DFT results

Q: What does SevenNet-l3i5 (machine-learned potential) give for Zn<sub>3</sub>CuO<sub>4</sub> in C2/m, No. 12?
A: The volume is 10.3 Å³ per atom.

Task: estimate the DFT-PBE result for TiSiC<sub>2</sub> in P6<sub>3</sub>mc, No. 186 (-2% equibiaxial strain in (0001)).
Answer: theoretical smallest direct gap 0.772 eV

As measured, unstrained Si3N4 (P63/m) has a volume of 10.40 Å³/atom (295 K, diffraction).
Q: What does PET-OMat-S+D3(BJ) (machine-learned potential) give for β-trisilicon tetranitride (-2% equibiaxial strain in (10-10))?
A: The volume is 10.2 Å³ per atom.

Q: What does PET-OMat-S (machine-learned potential) give for K4SnP2 in R-3m?
A: The elastic constant C44 is 7.39 GPa, the Poisson's ratio (Hill average) is 0.259, the longitudinal speed of sound in a polycrystal is 3.286 km/s, the transverse speed of sound in a polycrystal is 1.875 km/s and the elastic Debye temperature is 184.4 K.

Q: What does r²SCAN+D4 give for tricesium bismuthide in Fm-3m, No. 225 (remark: doubtful: it includes the strain energy of another functional's geometry)?
A: The formation energy is -0.48 eV per atom.

Q: What does DFT-PBEsol give for Bi<sub>2</sub>Sn<sub>4</sub>Cu<sub>5</sub>Au in Cm, No. 8 (-2.25% biaxial (001) strain at constant perpendicular cell length)?
A: The density of states within about 0.4 eV of the Fermi level is 0.362 states/eV per atom and the mean in-plane stress, positive in tension is -5.154 GPa.

Task: estimate the DFT-PBE result for Al4PAs3 in Amm2 (on the lattice of Ga4PAs3).
Answer: theoretical smallest direct gap 1.459 eV

In the lab, unstrained NaBr (Fm-3m) shows a band gap of 7.4 eV.
Task: estimate the PBE+D3(BJ) result for rock-salt sodium bromide (+2.4% equibiaxial strain in (001)).
Answer: theoretical smallest direct gap 4.130 eV

Task: estimate the MACE-MPA-0 (machine-learned potential) result for NiCo<sub>2</sub>Fe in Cmmm, No. 65 (-1.5% equibiaxial strain in (001)).
Answer: volume 11.0 Å³ per atom

Task: estimate the GW (G0W0 from PBE) result for lithium hexafluoroaurate in R-3, No. 148 (+1.6% equibiaxial strain in (0001)).
Answer: theoretical band gap 5.48 eV

In experiments on unstrained GeO2 (rutile, P42/mnm), the band gap is 4.68 eV (10 K, optical absorption).
Q: What does GW (G0W0 from PBEsol) give for rutile germanium oxide (-0.75% [001] uniaxial strain)?
A: The theoretical smallest direct gap is 3.773 eV.

Task: estimate the DFT-PBEsol result for VMnCa<sub>2</sub>O<sub>6</sub> in P4/mmm, No. 123.
Answer: density of states within about 0.2 eV of the Fermi level 0.206 states/eV per atom, spin polarisation near the Fermi level -27.39 % and largest spin moment on one atom 2.440 μB

Task: estimate the DFT-PBE result for AgLiCl<sub>2</sub> in Pmn2<sub>1</sub>, No. 31.
Answer: formation energy -1.17 eV per atom

Task: estimate the DFT-PBE result for ZnNiNb<sub>3</sub> in I4mm, No. 107 (+0.8% [100] uniaxial strain).
Answer: density of states within about 0.2 eV of the Fermi level 0.699 states/eV per atom, energy relative to the unstrained cell 0.297 meV/atom and uniaxial stress, positive in tension 0.969 GPa

Q: What does GW (G0W0 from PBE) give for GeSiO<sub>4</sub> in Cmmm, No. 65 (+1% [001] uniaxial strain)?
A: The theoretical band gap is 5.24 eV.

Q: What does DFT-HSE06 give for a two-dimensional structure of scandium sesquitelluride (+2% uniaxial strain along the shortest lattice vector, other dimensions fixed)?
A: The theoretical band gap is 1.37 eV.

Task: estimate the DFT-PBEsol result for CdMgTe<sub>2</sub> in R3m, No. 160 (-2% equibiaxial strain in (0001)).
Answer: lowest optical phonon at the zone centre (negative if imaginary) 29.47 cm⁻¹

Q: What does DFT-PBEsol give for TaAgCs<sub>2</sub>S<sub>4</sub> in Fddd, No. 70?
A: The hole mass (harmonic mean over directions) is 1.591 m_e.

Task: estimate the DFT-PBEsol result for Sr<sub>2</sub>BN<sub>2</sub>Cl in R-3m, No. 166.
Answer: theoretical band gap 2.41 eV

Q: What does DFT-PBE give for lithium scandium tetrafluoride in R-3m, No. 166?
A: The formation energy is -3.49 eV per atom.

Task: estimate the CHGNet 0.3.0 (machine-learned potential) result for Ni<sub>3</sub>CdO<sub>4</sub> in Pm-3m, No. 221.
Answer: volume 10.7 Å³ per atom

Task: estimate the rev-vdW-DF2 result for InSc3O6 in Pm (at 8 GPa) (remark: doubtful).
Answer: hole mass (harmonic mean over directions) 1.419 m_e

Q: What does PET-OMAD-S (machine-learned potential) give for TaBiBa<sub>2</sub>O<sub>6</sub> in C2/m, No. 12 (+1% biaxial (001) strain at constant perpendicular cell length)?
A: The energy relative to the unstrained cell is 2.629 meV/atom and the mean in-plane stress, positive in tension is 2.652 GPa.

Q: What does DFT (LDA) give for AlGa<sub>3</sub>As<sub>4</sub> in Cm, No. 8 (-1.5% equibiaxial strain in (010))?
A: The volume is 21.9 Å³ per atom.